Crystal & Symmetry & Case & Method & Remark & Result & lab value \\
\hline
hexagonal WZrN2 & #187 & neutral vacancy on the N sublattice (VN) (next to 3 W and 2 Zr), 32-atom simulation cell, with respect to the elemental phases & DFT-PBEsol & - & formation enthalpy 1.71 eV & - \\
Nb2AlC MAX phase & P63/mmc & neutral Al-on-C antisite, 32-atom cell & DFT-PBEsol & - & avg. 1NN radial relaxation around the defect (+ outward, − inward) 0.184 Å; largest atomic shift in the host crystal 0.189 Å & - \\
monoclinic ordered In0.5Ga0.5N & #8 & - & HSE06@PBE & - & calculated band gap 1.32 eV & In0.5Ga0.5N (alloy, wurtzite, P63mc): band gap = 1.75 eV (film, 295 K, optical absorption) \\
(001) orthorhombic monostrontium ruthenate surface & - & 11.1 Å thick film & DFT-r2SCAN & - & D(E) averaged from about 0.2 eV below to about 0.2 eV above E_F 0.921 states/eV per atom & - \\
Ba2SrTi3O9 & Pmm2 & neutral O vacancy (site 1 of 6), 30-atom cell & DFT-r2SCAN & - & largest on-site spin moment 0.208 μ_B & - \\
ferroelectric LiTaO3 & R3c & (11-20) surface, 10.3 Å film & HSE06@PBE & - & calculated band gap 5.31 eV & bulk LiTaO3 (R3c): band gap = 4.7 eV \\
In2S3 & R-3c & (0001) surface, 8.8 Å film & DFT-PBEsol & - & surface energy per unit area 0.10 J/m^2 & - \\
(001) cubic elemental potassium surface & #229 & 13.0 Å thick film & PET-MAD-S 1.6 (machine-learned potential) & - & surface energy per unit area 0.13 J/m^2 & K (Im-3m): mean surface energy = 0.12 J/m² \\
HfTa4C5 & R-3m & neutral C vacancy (site 1 of 3), 40-atom cell, from the pure elements & DFT-r2SCAN & - & formation enthalpy 1.51 eV & - \\
tetragonal Ta4N4Se3S & #107 & - & PET-OMat-S (machine-learned potential) & - & formation energy -0.77 eV atom⁻¹ & - \\
monoclinic SnHfSe4 & #5 & - & DFT-PBEsol & doubtful & hole effective mass (harmonic mean over directions) 0.623 m0 & - \\
(001) monoclinic Cu2Ni2Ru surface & #12 & 8.1 Å thick film & DFT-PBEsol & - & surface energy per unit area 2.10 J/m^2 & - \\